DFT results

[hybrid DFT (HSE06)] cesium potassium ruthenium hydride Cs2KRuH6 (space group #225) (remark: doubtful: the run may have ended in a false, metastable or unconverged electronic or spin state): lowest q = 0 optical phonon frequency ν_opt (minus sign if imaginary) = -2437 cm⁻¹
[hybrid DFT (HSE06)] rubidium calcium zinc fluoride Rb2CaZnF6 (space group #225): theoretical VBM–CBM gap = 7.9 eV
[DFT-PBEsol] Mg2SiO4 (space group #36), at p = 20 GPa: V/N = 8 Å3/atom; vs lab value: Mg2SiO4 (Pnma) at ambient pressure: volume = 10.37 Å³/atom (diffraction)
[hybrid DFT (HSE06)] potassium magnesium antimonide KMg4Sb3 (space group #166), +1% (0001) biaxial strain: theoretical VBM–CBM gap = 1.2 eV